First-principles data

Q: What does r2SCAN give for ordered Zr3Mo0.5W1.5 [Amm2, orthorhombic]?
A: The lowest optical phonon at the zone centre (negative if imaginary) is 49.73 cm⁻¹.

Q: What does rVV10 give for K2NiF4-type Ba2ZrO4 (-3% (001) biaxial strain)?
A: The energy relative to the unstrained cell is 25.18 meV/atom and the mean in-plane stress, positive in tension is -8.151 GPa.

Q: What does r2SCAN give for C [Fd-3m, cubic] (+3% (110) biaxial strain)?
A: The volume is 6.0 Å³/atom.
In experiments on unstrained C (Fd-3m), the volume is 5.67 Å³/atom (diffraction).

Q: What does LDA give for CrNi5 [P-62m, hexagonal] (remark: doubtful)?
A: The volume is 10.1 Å³/atom.

Q: What does PBEsol give for AuCuGa2O4 [P-6m2, hexagonal] (at a pressure of 8 GPa) (remark: without LO-TO splitting)?
A: The highest zone-center phonon frequency is 768 cm-1.

Task: estimate the PBEsol result for antiperovskite La3AlN [Pm-3m, cubic].
Answer: volume 25.5 Å³/atom

Q: What does PBEsol give for TaCu2Al [P4mm, tetragonal]?
A: The elastic constant C13 is 149.1 GPa, the elastic constant C33 is 180.3 GPa, the elastic constant C44 is 123.2 GPa, the Drude plasma energy (mean over directions) is 5.210 eV, the Drude plasma energy (in the basal plane) is 5.357 eV and the Drude plasma energy (along c) is 4.903 eV.

Task: estimate the rSCAN result for InSbO4 [F-43m, cubic].
Answer: formation energy -1.29 eV/atom

Task: estimate the r2SCAN result for MnIn [P6/mmm, hexagonal] (-2% axial strain in the [11-20] direction).
Answer: net magnetic moment 1.83 μB/atom

Q: What does PBEsol give for CaPdAgZn [R3m, rhombohedral] (remark: without LO-TO splitting)?
A: The highest zone-center phonon frequency is 207 cm-1.

Task: estimate the PBEsol result for Sb2GeTe4 [C2/m].
Answer: volume 31.5 Å³/atom

Task: estimate the BEEF-vdW result for Pt2AuZn3 [P4/mmm, tetragonal] (at a pressure of 3 GPa).
Answer: lowest optical phonon at the zone centre (negative if imaginary) 43.38 cm⁻¹

Task: estimate the PBEsol result for Au3Al [P4/mmm, tetragonal] (remark: without LO-TO splitting).
Answer: highest zone-center phonon frequency 171 cm-1

Q: What does r2SCAN give for Pd4AuSn [C2/m] (+1.5% uniaxial strain along [001])?
A: The lattice constant a is 8.882 Å, the lattice constant b is 3.891 Å, the lattice constant c is 5.900 Å, the density is 12.71 g/cm³, the mean distance to the nearest neighbour is 2.786 Å and the shortest distance from Au to its first shell of neighbours is 2.813 Å.

Task: estimate the PBEsol result for ordered CdS0.5Se0.5 [I4_1/amd, tetragonal] (+0.75% (001) biaxial strain) (remark: without LO-TO splitting).
Answer: highest zone-center phonon frequency 245 cm-1

Task: estimate the r2SCAN result for PbZn2Te3 [Imm2].
Answer: lowest optical phonon at the zone centre (negative if imaginary) 26.64 cm⁻¹